First-principles data

When r-BN (R3m) (+2% uniaxial strain along [11-20]) is calculated with r2SCAN+rVV10, the volume is 8.9 Å^3/atom. As measured, unstrained BN (F-43m) has a volume of 5.91 Å³/atom (diffraction). When Mg$_2$Pd$_3$Sb (magnesium palladium antimonide) (P$\bar{3}$m1) is calculated with HSE12, the volume is 16.5 Å^3/atom. We ran DFT (PBEsol) on Ca$_5$VO$_6$ (calcium vanadium oxide) (C2/m) (under uniaxial strain of +1% in the [010] direction) (remark: not the ground state) and found that its volume is 12.8 Å^3/atom. We ran optPBE-vdW on intermetallic PtPdIn (C2/m) and found that its volume is 17.3 Å^3/atom. We ran DFT (PBEsol) on In$_5$NP$_3$As (Imm2) (under uniaxial strain of -2% in the [100] direction) and found that its volume is 23.4 Å^3/atom. When argyrodite Li$_6$PO$_5$Br is calculated with SevenNet-0+D3(BJ) (machine-learned potential), the volume is 10.8 Å^3/atom. When Ta2Nb2Mn (Fmmm) is calculated with HISS, the volume is 16.5 Å^3/atom. We ran r2SCAN meta-GGA on Sc$_2$SbTe (R$\bar{3}$m) and found that its volume is 25.6 Å^3/atom.